Simulation summary

formula & symmetry & case & method & result & experimental value \\
\hline
orthorhombic Sn$_2$SSe & Pmn2$_1$, No. 31 & +3% biaxial strain in the (010) plane, other dimensions held & DFT-LDA & hole mass (harmonic mean over directions) 0.536 m_e & - \\
trigonal Co-Cu-Pt compound Co$_3$Cu$_4$Pt & P3m1, No. 156 & +2.4% biaxial strain in the (0001) plane & GGA-PBEsol & density of states within about 0.2 eV of the Fermi level 0.680 states/eV per atom; spin polarisation near the Fermi level -50.04 %; largest spin moment on one atom 1.660 μB; energy relative to the unstrained cell 16.18 meV/atom; mean in-plane stress, positive in tension 8.593 GPa & - \\
wurtzite GaN & - & +2% biaxial strain in the (0001) plane & HSE06@PBE & calculated band gap 2.64 eV & unstrained GaN (wurtzite, P63mc): band gap = 3.4 eV (optical) \\
rhombohedral PbSi$_4$C$_5$ & R3m, No. 160 & -3.6% biaxial strain in the (0001) plane & GGA-PBE & lowest optical phonon at the zone centre (negative if imaginary) 71.07 cm⁻¹ & - \\